DFT results

[HSE06] CsRb4H5 (R-3m, no. 166): theoretical smallest direct gap = 3.691 eV
[PBEsol+D3(BJ)] HgZn5Te6 (P1, no. 1): theoretical band gap = 0.16 eV
[HSE06] NiPt2Co3Pd2 (I-4m2, no. 119): spin polarisation near the Fermi level = -45.28 %, largest spin moment on one atom = 2.459 μB
[HSE06] La4Cu4O4SSe3 (P4mm), +1.6% uniaxial strain along [110]: theoretical band gap = 2.70 eV
[PBEsol] Sn2AuSr (Cmcm, no. 63): density of states within about 0.2 eV of the Fermi level = 0.350 states/eV per atom
[PBEsol] TiYNO2 (I212121, no. 24): hole mass (harmonic mean over directions) = 0.853 m_e, shear modulus (Hill average) = 99.40 GPa, Young's modulus (Hill average) = 256.0 GPa, Poisson's ratio (Hill average) = 0.288, longitudinal speed of sound in a polycrystal = 7.888 km/s
[PET-OMat-S (machine-learned potential)] cubic germanium telluride (Fm-3m, no. 225), under 4 GPa: volume = 25.1 Å³/atom; vs experimental value: GeTe (Fm-3m) at ambient pressure: volume = 27.27 Å³/atom (diffraction)
[PBEsol] AlW (I41/amd, no. 141): formation energy = 0.39 eV/atom
[HLE17] Pb2SnSTe2 (I4/mmm), at 3 GPa: theoretical smallest direct gap = 0.666 eV
[PET-MAD-S 1.6 (machine-learned potential)] chalcopyrite-type CuPN2, -2.4% (001) biaxial strain: volume = 9.3 Å³/atom
[HSE06] Cu2HgSiS4 (I-42m), at 4 GPa: theoretical smallest direct gap = 1.815 eV, hole mass (harmonic mean over directions) = 0.492 m_e
[r2SCAN] Ga2LaAg3O6 (C2/m, no. 12), uniaxial strain ∥ [100]: -2%: mean electron effective mass = 0.40 m_e